a (10-1)-oriented Ga3BN4 surface (Cm, no. 8) was studied in DFT (r2SCAN), where its surface energy equals 1.63 J/m2.
Within DFT (r2SCAN), Li2Ca6YMg2Co4MnSi8O32 (P1) (remark: the magnetic order is undecided) is found to have a net magnetic moment of 0.00 μB/atom.
Within DFT (r2SCAN), TiCuGe (P-62m, no. 189) is found to have a bulk modulus of 140 GPa.
Within r2SCANh, TlAg16Ga7B8O32 (I-4) is found to have a net magnetic moment of 0.00 μB/atom.
Within hybrid DFT (HSE06), Ba2YNbO6 (Fm-3m, no. 225) is found to have a volume of 15.0 Å³/atom. In the lab, it shows a volume of 14.99 Å³/atom (diffraction).
Ti29N30 (P3m1) was studied in DFT (r2SCAN), where its bulk modulus equals 293 GPa.
a (11-22)-oriented K2Si4O9 surface (P6_3/m, no. 176) was studied in DFT (r2SCAN) (remark: perhaps lowered by a distortion), where its surface energy equals 1.44 J/m2.
Within r2SCAN+rVV10, TlCuSc2SeS3 (P2/m, no. 10) is found to have a density of 5.26 g/cm³, an energy above competing phases of 11 meV/atom and a cohesive energy of 4.86 eV/atom.
Within DFT (r2SCAN), a (-211)-oriented Zn8Be4Sn5Si7N24 surface (P1, no. 1) (remark: may be polar) is found to have a surface energy of 1.96 J/m2.
VO2 (C2/m, no. 12) was studied in r2SCAN+U (remark: the magnetic order is undecided), where its largest atomic moment equals 1.45 μB, its magnetisation equals 0.32 T and its lead of parallel spins over the best other order equals 0.0 meV per magnetic atom.
Mn3MoO6 (R-3, no. 148) was studied in r2SCAN+U, where its net magnetic moment equals 0.50 μB/atom.
Ca2ScOsO6 (P21/c) was studied in DFT (r2SCAN), where its net magnetic moment equals 0.00 μB/atom.
Ca3V2O8 (R-3m, no. 166) was studied in r2SCAN+rVV10, where its formation energy equals -3.12 eV/atom. In experiments on Ca3V2O8 (R3c), the formation enthalpy is -3780 kJ/mol (298 K, thermochemical tables).
BaMgPd (P4/nmm, no. 129) was studied in DFT (r2SCAN), where its density equals 5.21 g/cm³, its cohesive energy equals 3.11 eV/atom and its states at Fermi level equals 0.30 per eV per atom.
Within DFT (r2SCAN), KSc2Ta3N6 (P-6m2, no. 187) (remark: the magnetic order is undecided) is found to have a largest atomic moment of 0.14 μB, a magnetisation of 0.09 T and a size of the spin polarisation at Fermi level of 71 %.
La2TiTe4Se (Pnma) was studied in r2SCAN+rVV10, where its volume equals 28.2 Å³/atom.
Within DFT (r2SCAN), Sc4Zr2Ti3Al19 (Pmmm, no. 47) is found to have a formation energy of -0.49 eV/atom.
Na6Mg3Si4Se12 (P2) was studied in r2SCAN+rVV10, where its net magnetic moment equals 0.00 μB/atom.
Pd2CuAg (R-3m, no. 166) was studied in DFT (r2SCAN), where its volume equals 14.7 Å³/atom.
Pt12In12Ge16H (P4/mmm, no. 123) (non-spin-polarized) was studied in DFT (r2SCAN), where its density equals 10.54 g/cm³, its cohesive energy equals 4.25 eV/atom and its states at Fermi level equals 0.282 per eV per atom.
AcRhAsO (P4/nmm) was studied in DFT (r2SCAN) (remark: the magnetic order is undecided), where its largest atomic moment equals 0.32 μB, its magnetisation equals 0.06 T, its size of the spin polarisation at Fermi level equals 27 % and its lead of parallel spins over the best other order equals 0.0 meV per magnetic atom.
Within DFT (r2SCAN), K3Yb(OH)6 (C2/c, no. 15) (remark: the magnetic order is undecided) is found to have a net magnetic moment of 0.06 μB/atom.
a (013)-oriented TbCrSi surface (Pnma, no. 62) was studied in DFT (r2SCAN), where its work function equals 3.56 eV.
Within DFT (r2SCAN), a (102)-oriented Ba2ScGaSnO3 surface (P4/nmm, no. 129) is found to have a surface energy of 0.67 J/m2.